When PtPdTe3Se (No. 156) is calculated with PBEsol, the ΔEf is -0.4 eV atom⁻¹.
We ran r²SCAN on WIrCu (No. 107) and found that its mass per unit volume is 17.31 g/cc, its avg. NN distance rNN is 2.638 angstrom, its unit-cell parameter a is 3.195 angstrom, its unit cell dimension c is 8.263 angstrom and its mean bond length between the Ir site and its 14 nearest neighbours is 2.816 angstrom.
We ran LDA on FeZn3O4 (Amm2) (spins parallel) and found that its atomic volume is 11 Å^3/atom.
When Nb2Ni5Pd5 (No. 47) is calculated with r²SCAN, the density of states within about 0.4 eV of the Fermi energy is 0.794 states/eV per atom.
We ran r²SCAN on V2Fe3Pt3 (No. 47) (remark: doubtful) and found that its unit-cell parameter a is 3.778 angstrom, its b-axis lattice constant is 3.822 angstrom, its unit cell dimension c is 7.564 angstrom, its mass per unit volume is 12.99 g/cc and its avg. NN distance rNN is 2.644 angstrom.
We ran LDA on PbSiP2 (No. 122) (in the unit cell of CdSiP2) and found that its calculated energy gap is 0.0 eV.
We ran r²SCAN0 on NaInO2 (No. 166) (uniaxial strain ε = -0.8% along [1-100]) and found that its calculated minimum direct band gap is 4.803 eV. Measurements on unstrained NaInO2 (R-3m) find a band gap of 3.9 eV (powder).
We ran r²SCAN+D3(BJ) on C8H6Cl4 (No. 2) (remark: doubtful) and found that its conduction-band effective mass is 2.43 m₀.
We ran HISS on ScRu2 (No. 227) and found that its atomic volume is 16 Å^3/atom.
When Mg4Bi3SbO14 (No. 12) is calculated with SevenNet-l3i5 (machine-learned potential) (remark: without LO-TO splitting), the ω_max(Γ) is 740 cm^-1.
When CuAuAgIn (No. 25) is calculated with SOGGA11, the density of states within about 0.2 eV of the Fermi energy is 0.322 states/eV per atom.
When Cu3Sn (No. 194) is calculated with r²SCAN, the calculated energy gap is 0.0 eV. In the lab, Cu3Sn (Cmcm) shows a band gap of 0 eV (metallic, no gap).
We ran BEEF-vdW on Ca3ZnO (No. 221) (+1% (110) biaxial strain) and found that its density of states within about 0.2 eV of the Fermi energy is 0.619 states/eV per atom, its strain energy is 1.216 meV atom⁻¹ and its average in-plane stress (tensile positive) is 0.926 GPa.
We ran BEEF-vdW on ordered Mg0.5Hg0.5Se0.5Te0.5 (No. 156) and found that its ΔEf is -0.5 eV atom⁻¹.
When Pt5Se9Te (Cm) (-1.2% uniaxial strain along [001]) is calculated with r²SCAN+D3(BJ), the atomic volume is 21 Å^3/atom.
When ordered Ti2Ga0.5Al0.5N (No. 187) is calculated with PBEsol, the density of states within about 0.2 eV of the Fermi energy is 0.432 states/eV per atom.
We ran v2-sregTM on Al2HfVN4 (No. 160) and found that its density of states within about 0.2 eV of the Fermi energy is 0.219 states/eV per atom.
When TaNbVN3 (P3m1) is calculated with r²SCAN-L, the density of states within about 0.2 eV of the Fermi energy is 0.087 states/eV per atom.
We ran r²SCAN on SrCuNiP2 (C2) and found that its atomic volume is 16 Å^3/atom.
We ran PBEsol on NiSiS (No. 29) and found that its atomic volume is 14 Å^3/atom.
When FeRh3 (P63/mmc) is calculated with HSE06 (remark: not the ground state), the net spin moment is 1.2 μB per atom.
When Ga6AlSb3As4 (No. 44) is calculated with PET-MAD-S 1.6 (machine-learned potential), the min. optical phonon freq. at Γ (imag. as negative) is 42.56 cm^-1.
We ran r²SCAN on Zn2P2O7 (No. 14) and found that its atomic volume is 11 Å^3/atom. As measured, Zn2P2O7 (C2/c) has a volume of 10.96 Å³/atom (diffraction).
When W4Cr9 (R-3m) (-1.6% biaxial strain in the (0001) plane) is calculated with MACE-MPA-0 (machine-learned potential), the strain energy is 7.956 meV atom⁻¹ and the average in-plane stress (tensile positive) is -6.281 GPa.
We ran MS-B86bl on MnCuZn6 (No. 225) (remark: not the ground state) and found that its density of states within about 0.2 eV of the Fermi energy is 0.406 states/eV per atom, its spin polarisation of the electronic states near the Fermi level is -31.61 % and its highest spin magnetic moment among all atomic sites is 3.114 μ_B.
We ran LDA on Ba2PdNiSb2 (P-6m2) (+2.4% biaxial strain in the (0001) plane) and found that its net spin moment is 0.1 μB per atom.
We ran HSE06 on SnGeCSi5 (No. 16) (uniaxial strain ε = -3% along [001]) and found that its density of states within about 0.2 eV of the Fermi energy is 0.046 states/eV per atom.
When Zr4InCdC2 (No. 187) is calculated with PET-MAD-S 1.6 (machine-learned potential), the Voigt–Reuss–Hill shear modulus is 54.29 GPa, the Hill-averaged Young's modulus is 138.8 GPa, the c11 is 216.2 GPa, the c12 is 58.27 GPa, the c13 is 52.92 GPa and the c33 is 180.8 GPa.
When Rh6PdCu (No. 12) (C2/m atomic arrangement with 83% mixed pairs) is calculated with PET-OMAD-S (machine-learned potential), the ΔEf is 0.1 eV atom⁻¹.
When GeBi2S2Te2 (No. 25) is calculated with r²SCAN, the atomic volume is 31 Å^3/atom.
When Sc3TiC2 (No. 194) (under 6 GPa pressure) is calculated with vdW-DF2 (remark: doubtful), the atomic volume is 16 Å^3/atom.
When InGa3Al2N6 (No. 21) (ε_biax = -3% in the (001) plane, all other strains zero) is calculated with GW (G0W0 from PBEsol), the calculated minimum direct band gap is 3.345 eV.